DFT results

Compound & Space group & lab value & Method & Volume [Å³/atom] \\
\hline
Y7TiGeW7O32 & P1 & - & HSE06 & 12.4 \\
Na2CaCu2Si2Se6 & C2 & - & r2SCAN+rVV10 & 23.4 \\
CdSiAs2 & Pna21 & - & r2SCAN & 24.0 \\
Cs3P7 & Cm & - & r2SCAN & 35.6 \\
Rh (elemental rhodium) & C2/m & Rh (Fm-3m): volume 13.75 Å³/atom (diffraction) & r2SCAN & 14.0 \\
Pd5B2 & C2/c & volume 12.26 Å³/atom (diffraction) & r2SCAN & 12.4 \\
WTeSe & P-6m2 & - & r2SCAN+rVV10 & 23.0 \\
Pt3AuSi & P4/nmm & - & r2SCAN & 15.8 \\